DFT results

Crystal & Symmetry & Case & Method & Remark & Result & expt. \\
\hline
GeO4Si & Cmmm, #65 & (001) plane strained biaxially by +2% & rigid-ion Morse (force field) & - & volume 9.1 Å³ per atom & - \\
4H-ZnS & P63mc & started as P63mc (form 2) & DFT-PBE & - & lowest optical phonon at the zone centre (negative if imaginary) 53.79 cm⁻¹; mean electronic relative permittivity 5.884; long-wavelength refractive index (mean over directions) 2.426; birefringence (extraordinary less ordinary index) 0.011 & ZnS (phase not stated): electronic permittivity = 5.14 (298 K), refractive index = 2.3 (approximate); ZnS (wurtzite, P63mc): size of the birefringence = 0.004 (single crystal, at 1400 nm) \\
Heusler AlFe2Mn & - & - & DFT-PBEsol & not the ground state & density 7.320 g/cm³; mean distance to the nearest neighbour 2.425 Å; lattice constant a 5.601 Å; mean distance from the Al site to its 8 nearest neighbours 2.425 Å & a = 5.836 Å (experiment) \\
InSn2 & P2, #3 & - & DFT-PBEsol & - & calculated band gap 0.00 eV & - \\
SSe2Sn3 & Immm, #71 & - & DFT-PBEsol & - & bulk modulus 58 GPa & - \\
NbP & I4_1md, #109 & at a pressure of 2.5 GPa & optB88-vdW & - & lowest optical phonon at the zone centre (negative if imaginary) 177.9 cm⁻¹ & - \\
Cl4MgSr & Cmc2_1, #36 & - & SevenNet-0 (machine-learned potential) & - & energy of formation -2.19 eV per atom & - \\
MoSi & Pm-3m, #221 & - & PET-OMat-S (machine-learned potential) & - & bulk modulus 194 GPa & - \\
wurtzite HgTe & P6_3mc, #186 & initial space group Cmc21 & optB88-vdW & - & energy of formation -0.17 eV per atom & HgTe (cubic, F-43m): formation enthalpy = -32.2 kJ/mol (298 K) \\
GaN3ScY & P3m1, #156 & - & DFT-PBEsol & - & elastic Debye temperature 544.1 K & - \\
Cd3Se3SnTe & P3m1, #156 & - & PBEsol+D3(BJ) & - & volume 30.3 Å³ per atom & - \\
CMoNTa & P-6, #174 & - & DFT-r2SCAN & - & density 11.11 g/cm³; mean distance to the nearest neighbour 2.071 Å; lattice constant a 5.225 Å; lattice constant c 5.743 Å; mean distance from the Mo site to its first shell of neighbours 2.119 Å & - \\
Ga2STe & P4/mmm, #123 & - & DFT-PBEsol & - & lattice constant a 3.919 Å; lattice constant c 5.531 Å; density 5.847 g/cm³; mean distance to the nearest neighbour 2.765 Å; shortest distance from Ga to its first shell of neighbours 2.765 Å; longest distance from Ga to its first shell of neighbours 2.771 Å & - \\
BiO4Se2Y3 & Amm2, #38 & (010) plane strained biaxially by +1% & DFT-r2SCAN & - & lattice constant a 5.479 Å; lattice constant b 5.400 Å; lattice constant c 12.23 Å; density 6.405 g/cm³; mean distance to the nearest neighbour 2.439 Å; shortest distance from Y to its first shell of neighbours 2.230 Å & - \\
MoN2Nb & P-6m2, #187 & - & AM05 & - & volume 10.2 Å³ per atom & - \\
Hg4Se3Te & P3m1, #156 & - & DFT (LDA) & - & energy of formation -0.17 eV per atom & - \\
F10Lu2MnSr & I4/mmm, #139 & - & PBE+U & - & net moment 0.36 μB per atom & - \\
CrHf3N4 & Pm-3m, #221 & - & DFT-PBE & - & density of states within about 0.2 eV of the Fermi level 0.301 states/eV per atom; spin polarisation near the Fermi level 15.38 %; shear modulus (Hill average) 158.9 GPa; Young's modulus (Hill average) 393.8 GPa; elastic constant C11 534.0 GPa; elastic constant C12 110.3 GPa & - \\
MoN2Ti2V & Imm2, #44 & +2% uniaxial deformation along [010] & PET-OMat-S (machine-learned potential) & - & energy relative to the unstrained cell 3.701 meV/atom; uniaxial stress, positive in tension 4.682 GPa & - \\
Cu2Ge2Th & I4/mmm, #139 & - & DFT-r2SCAN & - & volume 17.5 Å³ per atom & - \\
KRbAu2 & Fm-3m & -2.4% biaxial strain in the (001) plane, other dimensions held & PBEsol+D3 & - & calculated band gap 0.00 eV & - \\
As2CaV2 & P-3m1, #164 & - & DFT-PBE & - & volume 19.7 Å³ per atom & - \\
Si6Sr5V5 & Cm, #8 & - & DFT-PBEsol & - & volume 23.3 Å³ per atom & - \\
GeHf2PdPtSi & Pmm2, #25 & - & GW (G0W0 from PBE) & - & calculated smallest direct gap 1.196 eV & - \\
Si2TiZr & P2_1/m, #11 & (100) plane strained biaxially by +3% & DFT-PBEsol & - & longest distance from Zr to its first shell of neighbours 2.856 Å; strain normal to the (100) plane -1.546 % & - \\
AlO3Sc & - & two-dimensional crystal & DFT-PBE & doubtful & ionization potential 8.01 eV & - \\
GeO8Si3 & C2/m, #12 & (100) plane strained biaxially by -1% & DFT (LDA) & - & calculated band gap 4.05 eV & - \\
WSSe & - & sheet & DFT-PBEsol & doubtful & ionization potential 5.82 eV & - \\
HfN4VZr2 & Pmm2, #25 & +1.2% uniaxial deformation along [010] & DFT-PBE & - & longest distance from Hf to its first shell of neighbours 2.285 Å; mean transverse strain -0.188 % & - \\
SnSi4Ge5 & Cm & -2% uniaxial strain along [001] & HSE06@PBE & - & calculated smallest direct gap 1.119 eV & - \\
alpha-GaN & - & (11-20) plane strained biaxially by +1.5% & DFT-PBE & - & strain normal to the (11-20) plane -0.846 % & - \\
GeMoSi7W3 & Pm, #6 & (010) plane strained biaxially by -2% & DFT-r2SCAN & - & density of states within about 0.4 eV of the Fermi level 0.100 states/eV per atom; mean in-plane stress, positive in tension -13.30 GPa & - \\